Calculations on YScSi2O7 (C2/c) (C2 order with 33% unlike pairs) with r2SCAN yield a volume of 12.3 Å³/atom.
With AM05, we obtain for Mg2SnGeO6 (R3) a volume of 10.8 Å³/atom.
With PBE, we obtain for high quartz (SiO2) ((10-10) in-plane biaxial strain of -3%) a volume of 13.5 Å³/atom. Experiment gives unstrained SiO2 (P6222) a volume of 13.23 Å³/atom (diffraction).
With rev-vdW-DF2, we obtain for WMoP2I2 (Pmc21) (+1% uniaxial strain along [001]) a volume of 22.2 Å³/atom.
Calculations on WZrS3Se (P3m1) (at 6 GPa) with GFN1-xTB (tight binding) yield a volume of 17.8 Å³/atom.
With CHGNet 0.3.0 (machine-learned potential), we obtain for GeSi5 (Imm2) (+3% uniaxial deformation along [001]) a volume of 21.1 Å³/atom.
Calculations on SnGe2Si3N8 (Pm) (+1.2% biaxial strain in the (001) plane) with MACE-MPA-0 (machine-learned potential) yield a volume of 12.4 Å³/atom.
With MACE-MPA-0 (machine-learned potential), we obtain for MgCd2CuO4 (P3m1) a volume of 14.4 Å³/atom.
With PBEsol, we obtain for Co2Ni (P-3m1) a volume of 10.4 Å³/atom.
With LDA, we obtain for Cs2YAsSe (P-6m2) a volume of 39.4 Å³/atom.
Calculations on ordered In0.5Al0.5Sb (R3m) with PBE yield a volume of 33.6 Å³/atom.
Calculations on VTaO4 (P-4m2) (at 4.5 GPa) with PET-OMat-S (machine-learned potential) yield a volume of 10.1 Å³/atom.